rock-salt magnesium selenide by PET-MAD-S 1.6 (machine-learned potential) => bulk modulus K 66 GPa [expt.: bulk modulus 62.8 GPa (powder, energy-dispersive X-ray diffraction under pressure)]
PtFeLaGe2 [No. 119] by MACE-MPA-0 (machine-learned potential) => bulk modulus K 87 GPa
Ga2InSb3 [No. 21] by PBEsol => bulk modulus K 48 GPa
TiSiC2 [No. 186] by PET-MAD-S 1.6+D3(BJ) (machine-learned potential) => bulk modulus K 187 GPa
barium iron tantalate [No. 123] by PET-OMat-S (machine-learned potential) (remark: not the ground state) => bulk modulus K 142 GPa
In3Te2S [No. 139] by MACE-MPA-0 (machine-learned potential) => bulk modulus K 36 GPa
NiPb2 [Pnnm] by PBE => bulk modulus K 47 GPa
L12 SnMg3 by r²SCAN => bulk modulus K 49 GPa